Computed values

Calculations on In substituting for Cu (site 1 of 2) in Cu2ZnSnO4 [Pmm2] (1 in 8) with SevenNet-l3i5 (machine-learned potential) (remark: doubtful: it includes the strain energy of another functional's geometry) yield a substitutional energy of -1.15 eV. Measurements on Cd0.25Zn0.75S (alloy, P63mc) find a band gap of 3.2 eV (film, optical absorption). With HSE06, we obtain for the (010) surface of CdZn3S4 [Cm] (5.8 Å film) a theoretical minimum direct energy gap of 3.516 eV. Calculations on Ca2MgCu3Sn4 [C222, orthorhombic] with HSE03 yield an electronic density of states near the Fermi level (within about 0.4 eV) of 0.336 states/eV per atom. Calculations on a neutral magnesium vacancy in MgCoB [P4/nmm, tetragonal] (24-atom cell) with r²SCAN+rVV10 yield an electronic density of states near the Fermi level (within about 0.4 eV) of 0.350 states/eV per atom. Calculations on an iridium dopant on a cobalt site (next to 6 Co) in TiTa3Co7Cu [P3m1, trigonal] (1 in 21) with r2SCAN (remark: doubtful) yield a substitutional energy of -0.74 eV. With MACE-MPA-0 (machine-learned potential), we obtain for Cu3NiTe3Se [R3m, rhombohedral] an incompressibility of 18 GPa. Calculations on neutral interstitial nitrogen in VW3CN3 [P3m1, trigonal] (32-atom cell) with PBEsol+DMFT yield a maximum dynamically screened moment of a d shell in the paramagnetic state of 0.046 Bohr magnetons and a largest instantaneous d-shell magnetic moment of 1.712 Bohr magnetons. Calculations on PrRu2P2 [I4/mmm] with N12 yield an electronic density of states near the Fermi level (within about 0.4 eV) of 0.950 states/eV per atom, a spin polarisation in the vicinity of the Fermi level of 53.52 % and a highest spin magnetic moment among all atomic sites of 2.046 Bohr magnetons. With PBEsol, we obtain for the (001) surface of Mg2Y6C [C2/m] (22.7 Å film) a WF of 3.65 eV. With r²SCAN+rVV10, we obtain for the (10-11) surface of LaZn2As2 [P-3m1, trigonal] (9.7 Å film) (remark: doubtful: it includes the strain energy of another functional's geometry) an E_surf of 0.69 J/m². With AM05, we obtain for a tungsten dopant on a niobium site in ordered Ta2.5Nb0.5Rh [P-4m2, tetragonal] (1 in 4) (remark: doubtful: it includes the strain energy of another functional's geometry) a substitutional energy of 0.45 eV. Calculations on a neutral nickel vacancy (site 3 of 3) in Ni5O8 [C2/m, monoclinic] (26-atom cell) with optB88-vdW (remark: not the ground state; doubtful: the moment doesn't fit the electron count, so bands are partly filled on this k-mesh) yield a theoretical energy gap between occupied and unoccupied states of 0.000 eV. With LDA, we obtain for the (110) surface of ScTaRuFe [F-43m, cubic] (6.6 Å film) a net spin moment of 0.14 μB/atom. Calculations on C substituting for P in Ag3PSe4 [Pmn21] (1 in 4) with rev-vdW-DF2 yield a theoretical widest band gap in the vicinity of the Fermi level of 0.364 eV and a theoretical energy gap between occupied and unoccupied states of 0.000 eV. Calculations on a (001)-cut slab of Au4Cu2Zn3 (about 12 Å thick (on the ordered crystal's own axes), with Cd for the outermost Au) with vdW-DF-cx yield a WF of 3.86 eV. Calculations on the (10-10) surface of Ca2Pd6Ge3 [P-62m, hexagonal] (6.3 Å film) with SOGGA yield a WF of 3.40 eV. Calculations on a neutral indium vacancy in InGa2P3 [P-4m2, tetragonal] (24-atom cell) with HSE06 (remark: doubtful: the moment doesn't fit the electron count, so bands are partly filled on this k-mesh) yield a theoretical widest band gap in the vicinity of the Fermi level of 1.080 eV, a theoretical energy gap between occupied and unoccupied states of 0.000 eV, a total spin magnetic moment of the cell of 0.750 Bohr magnetons and a highest spin magnetic moment among all atomic sites of 0.085 Bohr magnetons. With PET-OMAD-S (machine-learned potential), we obtain for Hf2Nb2Zn [I4/mmm] a volume of 18.3 Å^3/atom. Calculations on Ta2Ni3PdAu2 [C222] with BEEF-vdW yield a volume of 14.9 Å^3/atom. Calculations on GdPdBi [F-43m] with MACE-MPA-0 (machine-learned potential) yield a volume of 25.9 Å^3/atom. With r²SCAN+rVV10, we obtain for neutral interstitial potassium in K5PdO2Br [P4/mmm, tetragonal] (36-atom cell) a total spin magnetic moment of the cell of 1 Bohr magnetons and a highest spin magnetic moment among all atomic sites of 0.024 Bohr magnetons. Calculations on the (010) surface of CuNi3Sn2Sb [Cm, monoclinic] (9.9 Å film) with r2SCAN yield a WF of 4.63 eV. With PBEsol, we obtain for a (100)-cut slab of ordered Ca3Ga0.5Al0.5 (about 13 Å thick ({110} on the underlying tetragonal axes), with Cd for the outermost Al) a WF of 2.95 eV. With PET-OMAD-S (machine-learned potential), we obtain for ZrAg2In [Fm-3m, cubic] a formation energy of -0.18 eV/atom. Calculations on the (001) surface of molybdenum (Mo) [Pm-3n, cubic] (5.6 Å film) with MS0 yield an electronic density of states near the Fermi level (within about 0.2 eV) of 1.371 states/eV per atom. With HSE06, we obtain for Hf4Ti4Ni3Pd [Pm] (remark: doubtful: it includes the strain energy of another functional's geometry) a formation energy of -0.35 eV/atom. Calculations on PdAgSn2 [P-3m1, trigonal] with PBEsol yield a softest optical mode frequency at q = 0 (negative if unstable) of 92.10 cm-1. Calculations on a neutral Zn vacancy (site 1 of 2) in Ru4Zn2GaGe [P4/mmm] (32-atom cell, from the pure elements) with SevenNet-0 (machine-learned potential) yield a defect formation energy of 1.71 eV. With PBEsol, we obtain for the (010) surface of AuSnInSe3 [Cmcm] (13.9 Å film) a theoretical minimum direct energy gap of 0.866 eV. Calculations on a beryllium dopant on a tin site in 1T-stannic selenide [P-3m1, trigonal] (1 in 9) with PET-OMAD-S (machine-learned potential) (remark: doubtful: it includes the strain energy of another functional's geometry) yield a substitutional energy of 1.76 eV. Calculations on Co substituting for Ni (next to 2 In, 8 Ni and 2 Ta) in TaNi6In [P4/mmm] (1 in 24) with PBEsol yield a substitutional energy of 0.42 eV. Calculations on a titanium dopant on a vanadium site in TaVPd6 [P4/mmm, tetragonal] (1 in 4) with SOGGA (remark: doubtful: the average over energy may be far from the value at the Fermi level itself, and can even change the other way) yield a spin polarisation in the vicinity of the Fermi level of 66.86 %.